GGA-PBE predicts that W₄SSe₇ [P3m1] (-3% axial strain in the [112̄0] direction) has a calculated smallest direct gap of 1.260 eV.
r²SCAN predicts that KScPb₂O₆ [Amm2] (at a pressure of 10 GPa) has a lattice constant a of 8.266 Å, a lattice constant b of 5.759 Å, a lattice constant c of 5.895 Å, a density of 7.034 g/cm³, a mean distance to the nearest neighbour of 2.127 Å and a mean distance from the Pb site to its 6 nearest neighbours of 2.105 Å.
LDA predicts that a free-standing 2D crystal of AlBN₂ has a calculated band gap of 4.1 eV.
GFN1-xTB (tight binding) predicts that willemite-II silicon nitride (under biaxial strain of -0.5% in the (111) plane) has a calculated band gap of 4.8 eV. Experiment gives unstrained Si3N4 (amorphous) a band gap of 5.0 eV (stoichiometric).
GGA-PBEsol predicts that MnAlPb [P4/nmm] (lattice fixed to that of MnAlGe) has a mean distance to the nearest neighbour of 2.455 Å and a mean distance from the Pb site to its 9 nearest neighbours of 2.698 Å.
LDA gives SrTaNb₂O₆ [Amm2] (under biaxial strain of -2% in the (100) plane) a density of states within about 0.2 eV of the Fermi level of 0.424 states/eV per atom and a mean in-plane stress, positive in tension of -7.378 GPa.
SCAN gives Ba₃HfTi₂O₉ [Pmm2] a mean electron effective mass of 0.86 electron masses.
GGA-PBEsol predicts that scandium disilicate [P2₁/m] has a volume of 11 Å³ per atom. When Sc2Si2O7 (C2/m) is measured, the volume is 11.47 Å³/atom (diffraction).